First-principles data

formula; space group; case; method; remark; result; observed
PtTaSe3Te; P3m1; -; r²SCAN+D3(BJ); -; volume 23.4 Å³/atom; -
Hg2CuBS4; I-4; -; DFT-PBEsol; -; "onset of strong absorption (10 per μm) 1.661 eV; reflectance at 589 nm 37.61 %; refractive index at 589 nm 3.679; extinction coefficient at 589 nm 1.302; refractive index at 193 nm 1.929; extinction coefficient at 193 nm 1.787"; -
CoSiGe; P4/nbm; 2/2 superlattice; SevenNet-l3i5 (machine-learned potential); -; volume 13.4 Å³/atom; -
SnSiO4; I-4m2; -; DFT-HSE06; -; volume 11.0 Å³/atom; -
Cs2MnCdBr6; P-6m2; 2 + 2 superlattice; DFT-PBEsol; not the ground state; calculated band gap 1.46 eV; -
Mn2TaHf; P4/mmm; -; DFT-PBEsol; -; "reflectance at 589 nm 59.64 %; refractive index at 193 nm 1.371"; -
SnSeS; P3m1; 4 + 4 superlattice; rev-vdW-DF2; -; hole mass (harmonic mean over directions) 0.583 m_e; -
Ga2Ti4GeC; P-3m1; 1/1 superlattice; DFT-r2SCAN; -; formation energy -0.59 eV/atom; -
delta-SnAu; -; -; DFT-PBEsol; -; "elastic constant C33 165.2 GPa; elastic constant C44 27.98 GPa; Poisson's ratio (Hill average) 0.381; longitudinal speed of sound in a polycrystal 3.230 km/s; transverse speed of sound in a polycrystal 1.416 km/s; elastic Debye temperature 168.4 K"; Poisson's ratio 0.3 (hexagonal, resonance)
Ru3Ir3Nb2; P-3m1; 2/2 superlattice; HISS+SOC; -; density of states within about 0.4 eV of the Fermi level 0.595 states/eV per atom; -
Sc2Se3; -; two-dimensional crystal, parallel-stacked bilayer, Se on top of Sc; DFT (LDA); -; ionization potential 6.45 eV; -
PbZnSe2; -; sheet; mBEEF; doubtful; electron affinity 2.57 eV; -
CuPdPtCo2Si; Pmm2; 3/3 superlattice; DFT-PBEsol; -; mean distance from Cu to its 8 nearest neighbours 2.407 Å; -
LiAu2; Fd-3m; -; DFT-HSE06; doubtful: it includes the strain energy of another functional's geometry; formation energy -0.32 eV/atom; -
CuSiAsS; R3m; -; DFT-PBEsol; -; formation energy -0.30 eV/atom; -
HfZrAl3; Cc; 2 + 2 superlattice; DFT-HSE06; -; density of states within about 0.4 eV of the Fermi level 0.388 states/eV per atom; -